First-principles data

Li3PO2S2 in P2_1/c, gap: G0W0 by the Bethe-Salpeter equation (on r2SCAN's bands) => lowest singlet exciton binding energy from the Bethe–Salpeter equation 1.127 eV, energy separation from S1 to the first bright excitonic state 48 meV, offset above S1 of the lowest singlet exciton that is not optically dark 19 meV, total oscillator strength per unit volume of the lowest-energy bright exciton 0.17 per nm³, oscillator strength f of the lowest-energy bright exciton, maximized over light polarization 0.5 per nm³, singlet–triplet energy gap ΔEST 531.9 meV
BaSmO(BO3) in P-6m2 by PBEsol (remark: 4f moments left out) => magnetization M 0.0 μB/atom
ErSi (erbium monosilicide) in Cmcm by PBEsol, fully quasi-harmonic => mean linear thermal expansion coefficient at 300 K (full QHA, PBEsol) 9.4 ppm/°C
CsInSiS4 in C2 by r2SCAN+rVV10 => energy relative to competing phases 29 meV/atom
ScNi2Pd2H4 in C2/m by r2SCAN => theoretical density 7.97 g/cc, cohesive energy Ec 3.74 eV per atom, DOS(EF) 0.16 per eV per atom
tetragonal tin monophosphide, (110) face by r2SCAN => electron work function 4.3 eV
K2Mg(SeO3)2 in R-3m by HSE06 => magnetization M 0.0 μB/atom
KSnAs in P63mc by r2SCAN+rVV10 => V/N 31 Å^3/atom [observed: volume 31.21 Å³/atom (diffraction)]
CaMg2Sn2 in I4/mmm by r2SCAN => magnetization M 0.0 μB/atom
HgHfF6 in R-3, gap: own, wavelength: 589, thickness: 500 by r2SCAN => computed absorption onset offset E_onset − Eg 0.56 eV, computed Kane energy at the minimum direct band gap 0.00 eV, polarization anisotropy of the absorption onset 0.01 eV, absorption coefficient at 589 nm 0.00 per μm, maximum theoretical power conversion efficiency (PCE) of a solar absorber layer 500 nm thick 0.0 %, refractive index at 589 nm 1.60
K2Na(BF4)3 in C2 by r2SCAN+rVV10 => wavenumber of the lowest optical phonon at the Γ point 26 cm^-1, maximum phonon frequency ω_max at Γ (with NAC) 1194 cm^-1
KAuSe2 in P4/mbm by r2SCAN, of the electrons alone, at long wavelengths => double refraction 1.202, refractive index 2.729
Sc2TiPt3 in P-3m1, wavelength: 633, thickness: 10 by PBEsol => CIE b* 24, C*ab 25, α_sol (flat surface) 39 %, luminous transmittance in daylight (10 nm film) 49 %, width of the spectral range with hyperbolic behavior 0.00 eV, reflectivity difference ΔR between polarisations at λ = 633 nm 2 points
SrZnO2 (strontium zinc oxide) in P3_121 by r2SCAN => theoretical density 5.06 g/cc, energy relative to competing phases 27 meV/atom, cohesive energy Ec 4.53 eV per atom
YPt3P in P4mm by phonons alone in PBEsol, at 300 K => electron MFP at 300 K 5.9 nm
SrAs in R-3m by r2SCAN+rVV10 => V/N 31 Å^3/atom
β-NaLiSO4 in P31c by r2SCAN => static dielectric constant κ 6
Cs2PdAu in P-3m1 by r2SCAN+rVV10, from the optical spectrum => plasma frequency of the conduction electrons 3.02 eV
CdSnAsP in I2_12_12_1 by HSE06 => computed E_gap 0.8 eV
NbMo5 in Cmmm by r2SCAN => V/N 16 Å^3/atom
Nb2Sn4Sb in P4/mbm by r2SCAN => magnetization M 0.0 μB/atom
BiTeI (bismuth telluride iodide) in F-43m by r2SCAN+rVV10 => V/N 40 Å^3/atom
SrPdP in P-6m2 by r2SCAN => transport spin polarization (negative if minority spins dominate) 0.0 %, minimum plasma frequency over all directions 0.63 eV, ħω_p (largest principal component) 5.92 eV, ρλ 16.7 10⁻¹⁶ Ω m², best-axis ρλ product 11.2 10⁻¹⁶ Ω m², ρ0λ along the worst transport axis 689.7 10⁻¹⁶ Ω m²
Tl2ThCl6 in P-3m1 by r2SCAN+rVV10 => theoretical density 5.36 g/cc, energy relative to competing phases 61 meV/atom, cohesive energy Ec 4.07 eV per atom
Lu2OBrCl5 in Cm by r2SCAN+D4 => theoretical density 4.23 g/cc
LiNbSiAs in P4/nmm by isotropic Eliashberg theory in PBEsol => isotropic Eliashberg Tc 0.3 K
ReAlSi in P4/nmm, gap: HSE06, wavelength: 589, thickness: 500 by r2SCAN with independent particles and HSE06's gap => electronic contribution to the relative permittivity at the independent-particle level 15.61
CuAlAsI in Pmm2 by HSE06 => E_f -0.3 eV per atom
BeICl in P4_2/nmc, carriers: holes by a thermal average over PBEsol's bands (fitted to HSE06's, with spin-orbit coupling) => m*h,cond (HSE06 bands) 1.029 m_0
c-sodium thioantimonate, wavelength: 1550 by at 1550 nm, r2SCAN carried to HSE06's gap by Miller's rule => maximum phase-matched effective nonlinear coefficient at 1550 nm 0.00 pm/V, d_eff²/n³ for phase-matched SHG at 1550 nm 0.00 pm²/V², powder d_eff (λ = 1550 nm) 9.89 pm/V, co-polarized second-harmonic d coefficient at 1550 nm along the optimal direction 13.51 pm/V
RbZn2PPo in I4mm by r2SCAN => V/N 27 Å^3/atom
Na2TaNbO6 in R3 by r2SCAN+rVV10 => magnetization M 0.0 μB/atom